Computed values

When Co2CrScSb2 (Pmn21, no. 31) is calculated with r2SCAN, the V/N is 17.8 Å³/atom.
We ran r2SCAN on NaNpO4H2 (P212121, no. 19) and found that its V/N is 11.2 Å³/atom. As measured, it has a volume of 11.45 Å³/atom (298 K, diffraction).
We ran r2SCAN on CsSF5 (P21/m) and found that its V/N is 18.7 Å³/atom.
We ran r2SCAN on Al4Si (I4/m, no. 87) and found that its V/N is 15.4 Å³/atom.
When Ni2Y6Ge (Immm, no. 71) is calculated with r2SCAN, the V/N is 24.8 Å³/atom.
When TcV (Pm-3m, no. 221) is calculated with r2SCAN, the V/N is 13.6 Å³/atom. Experiment gives TcV (Pm-3m) a volume of 13.77 Å³/atom (diffraction).
We ran r2SCAN+rVV10 on PbCuCmSe3 (Cmcm) and found that its V/N is 24.5 Å³/atom.
We ran r2SCAN on BaTiO3 (P21/m) and found that its V/N is 19.2 Å³/atom. In the lab, BaTiO3 (R3m) shows a volume of 12.84 Å³/atom (diffraction).
When Na3B6O10Cl (P212121) is calculated with r2SCAN, the V/N is 11.8 Å³/atom. Measurements on Na3B6O10Cl (P212121) find a volume of 11.83 Å³/atom (296 K, diffraction).
When Ga4IrFeSc2 (Amm2, no. 38) is calculated with r2SCAN, the V/N is 16.4 Å³/atom.
When SrCuMg30O32 (P4/mmm) is calculated with r2SCAN+U, the V/N is 9.6 Å³/atom.
When AuBa (Pnma, no. 62) is calculated with r2SCAN, the V/N is 33.5 Å³/atom. In the lab, it shows a volume of 32.83 Å³/atom (diffraction).